Computed values

| Compound | Space group | Case | experimental value | Functional | Mean atomic volume [Å³/atom] |
|---|---|---|---|---|---|
| C11b NbSi2 | I4/mmm, No. 139 | - | NbSi2 (P6222): volume 14.60 Å³/atom (diffraction) | DFT-PBEsol | 14.5 |
| WMoSSe3 | P21/m, No. 11 | at a pressure of 0.5 GPa | - | r2SCAN+D3(BJ) | 19.7 |
| CrTiN2 | Cm | - | - | DFT-PBEsol | 8.9 |
| PdPt4Ni3 | I4/mmm, No. 139 | +0.5% (110) biaxial strain | - | DFT-PBEsol | 13.4 |
| TaCo3 | R-3m, No. 166 | - | volume 12.21 Å³/atom (diffraction) | EAM (force field) | 12.3 |
| Pt2VTeSe5 | Cm, No. 8 | - | - | DFT-PBEsol | 20.7 |
| HgMgSeTe | R3m, No. 160 | - | - | vdW-DF-cx | 31.6 |
| HfCoSi | Pnma, No. 62 | - | - | DFT (r2SCAN) | 14.2 |